MnAlTe [F-43m] / r2SCAN (remark: not the ground state) / volume 23.8 Å³ per atom
TaAlAg4 [F-43m] / MACE-MPA-0 (machine-learned potential) / volume 18.1 Å³ per atom
B3PAsSb [Cm] / PBEsol / volume 14.2 Å³ per atom
rock-salt NbC [Fm-3m], +2.25% uniaxial strain along [111] / HSE06 / volume 11.2 Å³ per atom [expt.: unstrained NbC (Fm-3m): volume = 11.16 Å³/atom (diffraction)]